Computed values

CHGNet 0.3.0 (machine-learned potential) predicts that a 2D slab of WTe2 (tungsten(IV) telluride) (uniaxial ΔL/L0 = +1.6% along the in-plane direction orthogonal to a shortest lattice vector) has a lowest optical phonon at the zone centre (negative if imaginary) of 83.01 cm⁻¹. vdW-DF-C09 gives MgGeN2 (R-3m) a lowest optical phonon at the zone centre (negative if imaginary) of 220.8 cm⁻¹. PET-OMAD-S (machine-learned potential) predicts that HfMoC (P3m1) has a lowest optical phonon at the zone centre (negative if imaginary) of 130.6 cm⁻¹. SevenNet-l3i5 (machine-learned potential) gives HgSiO3 (R32) a lowest optical phonon at the zone centre (negative if imaginary) of -89.08 cm⁻¹. Stillinger-Weber (force field) gives wurtzite gallium mononitride (P63mc) (-2% [1-100] uniaxial strain) a lowest optical phonon at the zone centre (negative if imaginary) of 170.9 cm⁻¹. SevenNet-l3i5 (machine-learned potential) predicts that ordered PbSe0.5Te0.5 (R3m) (fixed Hg2SeTe cell) has a lowest optical phonon at the zone centre (negative if imaginary) of 22.84 cm⁻¹. DFT (PBEsol) gives cubic cesium cadmium trichloride a lowest optical phonon at the zone centre (negative if imaginary) of 47.84 cm⁻¹, a mean electronic relative permittivity of 3.572, a long-wavelength refractive index (mean over directions) of 1.890 and a birefringence (extraordinary less ordinary index) of 0.000. Experimentally, CsCdCl3 (P63/mmc) has a refractive index of 1.737 (at 589 nm, in the basal plane, grain immersion in white light). r2SCAN meta-GGA predicts that AlB2-type hafnium diboride has a lowest optical phonon at the zone centre (negative if imaginary) of 446.0 cm⁻¹. DFT (PBE) gives GeHf5N8 (I-4) a lowest optical phonon at the zone centre (negative if imaginary) of 65.69 cm⁻¹, a mean electronic relative permittivity of 6.642 and a long-wavelength refractive index (mean over directions) of 2.577. DFT-LDA predicts that hexagonal gallium monophosphide has a lowest optical phonon at the zone centre (negative if imaginary) of 73.27 cm⁻¹. MACE-MPA-0 (machine-learned potential) gives a sheet of CrCl3 (+3% biaxial strain in its plane) a lowest optical phonon at the zone centre (negative if imaginary) of 95.10 cm⁻¹. PET-OMat-S (machine-learned potential) predicts that CuAu-ordered InGaP2 (P-4m2) (+0.75% uniaxial strain along [110]) has a lowest optical phonon at the zone centre (negative if imaginary) of 75.40 cm⁻¹. DFT (PBE) gives SnTiO3 (Imma) a lowest optical phonon at the zone centre (negative if imaginary) of -196.6 cm⁻¹. DFT (PBEsol) predicts that tetragonal perovskite barium metatitanate (under biaxial strain of +1.5% in the (100) plane, other dimensions fixed) has a lowest optical phonon at the zone centre (negative if imaginary) of -188.5 cm⁻¹, a mean electronic relative permittivity of 6.124 and a long-wavelength refractive index (mean over directions) of 2.475. Measurements on unstrained BaTiO3 (perovskite, P4mm) find a refractive index of 2.4. Measurements on unstrained BaTiO3 (tetragonal perovskite, P4mm) find an electronic permittivity of 5.3 (single crystal, ellipsometry). DFT (PBEsol) gives a sheet of MoSe2 a lowest optical phonon at the zone centre (negative if imaginary) of 168.2 cm⁻¹. SevenNet-0 (machine-learned potential) gives CaAgOF (P4/nmm) a lowest optical phonon at the zone centre (negative if imaginary) of -170.4 cm⁻¹. DFT (PBEsol) gives ordered CuIn0.5Ga0.5O2 (P-3m1) ([1-100]–[0001] shear strain: +1.12%) a lowest optical phonon at the zone centre (negative if imaginary) of 41.05 cm⁻¹. MACE-MPA-0 (machine-learned potential) gives Mo3Pd (Pm-3m) (on the lattice of Mo3Ni) a lowest optical phonon at the zone centre (negative if imaginary) of 166.7 cm⁻¹. CHGNet 0.3.0 (machine-learned potential) predicts that Ni2TeO (P4/mmm) (remark: not the ground state) has a lowest optical phonon at the zone centre (negative if imaginary) of -320.2 cm⁻¹. DFT-LDA gives Na2AgI3 (P-3m1) a lowest optical phonon at the zone centre (negative if imaginary) of 44.97 cm⁻¹. GFN1-xTB (tight binding) predicts that Zr2CuSe4 (Fd-3m) has a lowest optical phonon at the zone centre (negative if imaginary) of 60.66 cm⁻¹. DFT (PBE) gives CdZnTe2 (P3m1) (-0.8% biaxial strain in the (0001) plane) a lowest optical phonon at the zone centre (negative if imaginary) of 33.80 cm⁻¹. PET-OMat-S (machine-learned potential) predicts that W7Ta (P-4m2) has a lowest optical phonon at the zone centre (negative if imaginary) of 99.76 cm⁻¹. DFT (PBE) predicts that rutile MgF2 (P42/mnm) (+1.5% biaxial strain in the (001) plane) has a lowest optical phonon at the zone centre (negative if imaginary) of 99.79 cm⁻¹ and a mean electronic relative permittivity of 1.965. In experiments on unstrained MgF2 (rutile, P42/mnm), the electronic permittivity is 1.9. Tersoff (force field) predicts that SiGe (P3m1) (+2% biaxial strain in the (10-10) plane, other dimensions held) has a lowest optical phonon at the zone centre (negative if imaginary) of 103.1 cm⁻¹. DFT (PBE) gives LuNbO4 (lutetium orthoniobate) (P-4m2) a lowest optical phonon at the zone centre (negative if imaginary) of -183.2 cm⁻¹, a mean electronic relative permittivity of 6.691 and a long-wavelength refractive index (mean over directions) of 2.587. r2SCAN meta-GGA gives vacancy-ordered double perovskite cesium hexachlorotellurate(IV) (+2% (001) biaxial strain) a lowest optical phonon at the zone centre (negative if imaginary) of 37.94 cm⁻¹, a mean electronic relative permittivity of 3.061, a long-wavelength refractive index (mean over directions) of 1.749 and a birefringence (extraordinary less ordinary index) of -0.001. PET-OMat-S (machine-learned potential) predicts that Mg3PAs (Pmm2) has a lowest optical phonon at the zone centre (negative if imaginary) of 101.3 cm⁻¹. DFT (PBE) gives Na3BiO4 (Cmmm) (remark: doubtful: the result may have an error that comes from the set-up or the analysis) a lowest optical phonon at the zone centre (negative if imaginary) of -278.4 cm⁻¹. SevenNet-l3i5 (machine-learned potential) gives a 2D slab of ordered InTe0.5Se0.5 (uniaxial ΔL/L0 = -1% along the in-plane direction orthogonal to a shortest lattice vector) a lowest optical phonon at the zone centre (negative if imaginary) of 26.71 cm⁻¹. rigid-ion Morse (force field) gives MgCo3O4 (Pm) a lowest optical phonon at the zone centre (negative if imaginary) of 94.30 cm⁻¹. PET-OMat-S (machine-learned potential) gives Sr2ZrPbO6 (P4/mmm) (fixed Ba2ZrPbO6 cell) a lowest optical phonon at the zone centre (negative if imaginary) of -157.8 cm⁻¹.